L12 TiCo3, -3.6% biaxial strain in the (111) plane, other dimensions held by MN15-L (remark: doubtful) => density of states N(E) averaged over approximately EF ± 0.2 eV 0.785 states/eV per atom, mean magnitude of the group velocity on the Fermi surface 3.057 10⁵ m/s, near-EF spin polarization -87.67 %, largest local spin magnetic moment μ_spin 1.378 μB
BaPH (space group #160) by GLLB-SC => effective mass of electrons 0.48 m_0
NbNi2Ga (space group #123) by SevenNet-0 (machine-learned potential) => enthalpy of formation -0.28 eV per atom
MgLa2 (space group #63) by PET-MAD-S 1.6 (machine-learned potential) (remark: doubtful: it relaxed to a cell whose proportions differ from the given one's by over 8%) => softest optical mode frequency at q = 0 (negative if unstable) 31.63 cm-1
VTiSi (space group #139) by MACE-MPA-0 (machine-learned potential) => G_VRH 67.44 GPa, Young's modulus (Voigt–Reuss–Hill average) 174.0 GPa, second-order elastic constant C11 166.9 GPa, second-order elastic constant C12 130.4 GPa, second-order elastic constant C13 88.88 GPa, second-order elastic constant C33 309.4 GPa
MgSn2Se3 (space group #164) by r2SCAN meta-GGA => mass density 5.466 g/cm³, average nearest-neighbour interatomic distance 2.894 angstrom, lattice parameter along the a axis 4.135 angstrom, c-axis length 10.23 angstrom, mean bond length between the Mg site and its 6 nearest neighbours 2.804 angstrom
Li2TlAsI6 (space group #148) by HSE06 hybrid DFT => calculated bandgap 2.63 eV
ZrPd3 (space group #221), on the lattice of TiPd3 by HSE06 hybrid DFT => softest optical mode frequency at q = 0 (negative if unstable) 159.8 cm-1
Sc2PN (space group P4/mmm) by DFT (PBEsol) => density of states N(E) averaged over approximately EF ± 0.4 eV 0.098 states/eV per atom, frequency of the highest optical mode at Γ in the computed cell 468.5 cm-1
Ti4C5 (space group #87) by PET-OMat-S (machine-learned potential) => enthalpy of formation -0.04 eV per atom
PbSnTe2 (space group #160) by SevenNet-0 (machine-learned potential) (remark: without LO-TO splitting) => highest optical phonon frequency at Γ 127 cm-1; vs expt.: Pb0.5Sn0.5Te (alloy, cubic rocksalt, Fm-3m): highest zone-centre phonon 29.04 cm⁻¹ (5 K, inelastic neutron scattering)
K2NiF4-type Rb2MgF4 (space group #139) by r2SCAN meta-GGA => enthalpy of formation -3.37 eV per atom
AuCuGa2O4 (space group #187), at 8 GPa by HSE06 hybrid DFT => volume strain εV -4.268 %
KGaSn (space group #194) by DFT-LDA => mean atomic volume 30.5 Å³/atom
xenon (Xe) (space group #223) by r2SCAN+D3(BJ) (remark: without LO-TO splitting) => highest optical phonon frequency at Γ 62 cm-1
Al4P2AsSb (space group #38) by DFT (PBEsol) => compression modulus 73 GPa
In3Ga3P4Sb2 (space group #156), +3% shear strain between [11-20] and [1-100] by HISS+SOC => calculated bandgap 0.00 eV
Li2ZnSiTe4 (space group #121) by PET-OMAD-S (machine-learned potential) => enthalpy of formation -0.47 eV per atom
Pb2TiSe2S2 (space group #42), on the lattice of Cd2TiSe2S2 by r2SCAN meta-GGA => density of states N(E) averaged over approximately EF ± 0.2 eV 0.115 states/eV per atom
barium oxide (BaO) (space group #194), at 6 GPa by DFT (PBEsol) => softest optical mode frequency at q = 0 (negative if unstable) 61.11 cm-1
FePdPt2 (space group #123), -1.5% uniaxial strain along [110] by r2SCAN meta-GGA => mean atomic volume 14.5 Å³/atom
TlCdRhCl6 (space group P312) by r2SCAN meta-GGA => effective mass of electrons 1.30 m_0
Li6BiSb (space group #123) by TASK => calculated bandgap 1.57 eV
BaSr2AlO (space group #123) by SevenNet-0 (machine-learned potential) => G_VRH 19.03 GPa, Young's modulus (Voigt–Reuss–Hill average) 48.71 GPa, second-order elastic constant C11 58.23 GPa, second-order elastic constant C12 29.88 GPa, second-order elastic constant C13 23.53 GPa, second-order elastic constant C33 61.76 GPa
Al4PAsSb2 (space group #82) by PET-MAD-S 1.6 (machine-learned potential) => enthalpy of formation -0.43 eV per atom
silica (SiO2) (space group #87) by HSE06 hybrid DFT => calculated bandgap 8.51 eV; vs expt.: SiO2 (amorphous, fused silica): band gap 9.0 eV (298 K)
NaRbO2 (space group #44) by DFT (PBEsol) => static dielectric constant κ 5.8
Ga2PAs (space group #156), -1% biaxial strain in the (0001) plane by EV93 => calculated bandgap 1.45 eV; vs expt.: unstrained Ga2PAs (alloy, F-43m): band gap 2.0 eV (300 K)
NiCuAl (space group #44) by DFT (PBEsol) => softest optical mode frequency at q = 0 (negative if unstable) 180.2 cm-1, electron-phonon coupling parameter 0.285, electron mean free path at room temperature 11.46 nm
indium oxide (In2O3) (space group #160) by r2SCAN meta-GGA => mass density 6.830 g/cm³, average nearest-neighbour interatomic distance 2.127 angstrom, lattice parameter along the a axis 3.513 angstrom, c-axis length 18.94 angstrom, mean first-shell distance ⟨R⟩ for the In site 2.180 angstrom; vs expt.: In2O3 (bixbyite, Ia-3): density 7.12 g/cm³ (theoretical density from X-ray cell)
potassium chloride (KCl), on the lattice of TlCl by GW (G₀W₀@PBE) => calculated lowest direct bandgap 8.110 eV; vs expt.: unstrained KCl (Fm-3m): band gap 8.7 eV
HfFe4Au (space group #216) by r2SCAN+rVV10 => density of states N(E) averaged over approximately EF ± 0.2 eV 0.428 states/eV per atom, near-EF spin polarization -13.53 %, largest local spin magnetic moment μ_spin 2.612 μB